{"formula": "monoclinic GaInAu₆Sc₈", "sg": "#12", "xc": "DFT-r2SCAN", "formation energy per atom [eV per atom]": -0.8}
{"formula": "Cs2RbIrO6", "sg": "Fm-3m", "xc": "DFT-PBEsol", "G_H [GPa]": 14.85, "polycrystalline Young's modulus (Hill) [GPa]": 39.44, "elastic tensor component C11 [GPa]": 84.96, "elastic tensor component C12 [GPa]": 14.92, "elastic tensor component C44 [GPa]": 7.63}
{"formula": "hexagonal GaZr₄SiC₂", "sg": "#187", "case": "+2.4% (101̄0) biaxial strain, out-of-plane dimension fixed", "xc": "BEEF-vdW", "near-Fermi-level density of states (DOS, window half-width ≈ 0.2 eV) [states/eV per atom]": 0.371}
{"formula": "triclinic GaAlZn₂Ag₂Se₆", "sg": "#1", "case": "-1.5% uniaxial deformation along [010]", "xc": "DFT-r2SCAN", "average volume per atom [Å³ per atom]": 24}
{"formula": "monoclinic AlWMo₄", "sg": "#12", "case": "(001) in-plane biaxial strain of +1%", "xc": "DFT-HSE06", "near-Fermi-level density of states (DOS, window half-width ≈ 0.2 eV) [states/eV per atom]": 0.387, "strain energy [meV/atom]": 4.497, "half-trace of the in-plane stress tensor (compression negative) [GPa]": 4.661}
{"formula": "tetragonal Al₅FeHf", "sg": "#123", "case": "(110) in-plane biaxial strain of -3.6%", "xc": "rSCAN", "calculated E_g [eV]": 0.0}
{"formula": "cubic BaZrO3", "sg": "Pm-3m", "xc": "DFT-HSE06", "formation energy per atom [eV per atom]": -3.4, "lab value": "formation enthalpy -1779.5 kJ/mol (298 K)"}
{"formula": "monoclinic Zn₃MgSe₄", "sg": "#9", "xc": "PET-OMAD-S (machine-learned potential)", "formation energy per atom [eV per atom]": -0.8}
{"formula": "cubic GaPu", "sg": "#221", "xc": "WC", "remark": "doubtful: it includes the strain energy of another functional's geometry", "structural energy difference relative to the I4/mmm form [meV/atom]": 89.59}
{"formula": "tetragonal AuCuRb₂Cl₂Br₄", "sg": "#139", "case": "at 1.5 gigapascals", "xc": "DFT-HSE06", "average volume per atom [Å³ per atom]": 29}
{"formula": "tetragonal Ga₂Cu₂La", "sg": "#129", "xc": "DFT-PBEsol", "lowest zone-center optical phonon frequency (negative if imaginary) [cm^-1]": 40.14}
{"formula": "orthorhombic silver aluminum disulfide", "sg": "#33", "case": "+3% uniaxial deformation along [001]", "xc": "DFT-HSE06", "average volume per atom [Å³ per atom]": 22, "lab value": "unstrained AgAlS2 (P3m1): volume 18.14 Å³/atom (diffraction)"}